Calculated properties

| formula | space group | system | theory | remark | highest zone-center phonon frequency [cm⁻¹] | experiment |
|---|---|---|---|---|---|---|
| BaLaBS$_{4}$ | C2/m | - | r²SCAN | without LO-TO splitting | 861 | - |
| In$_{4}$N$_{3}$Sb | P3m1 | - | GGA-PBEsol | without LO-TO splitting | 582 | - |
| Sn$_{2}$PbSi | P3m1 | - | r²SCAN | without LO-TO splitting | 409 | - |
| LaAgSi$_{2}$ | Cmcm | - | r²SCAN | without LO-TO splitting | 429 | - |
| MnRe$_{3}$Ga$_{4}$Si$_{4}$ | I4mm | +1.5% uniaxial strain along [110] | PET-MAD-S 1.6 (machine-learned potential) | without LO-TO splitting | 434 | - |
| hexagonal GaS | - | started as P63/mmc | rev-vdW-DF2 | without LO-TO splitting | 352 | highest zone-centre phonon = 360 cm⁻¹ (hexagonal layered, 300 K, Raman spectroscopy) |
| half-Heusler HfRhSb | - | - | LDA | without LO-TO splitting | 210 | - |
| AgIn$_{3}$As$_{2}$S$_{2}$ | P$\bar{4}$m2 | at 1.5 GPa | MACE-MPA-0 (machine-learned potential) | without LO-TO splitting | 274 | - |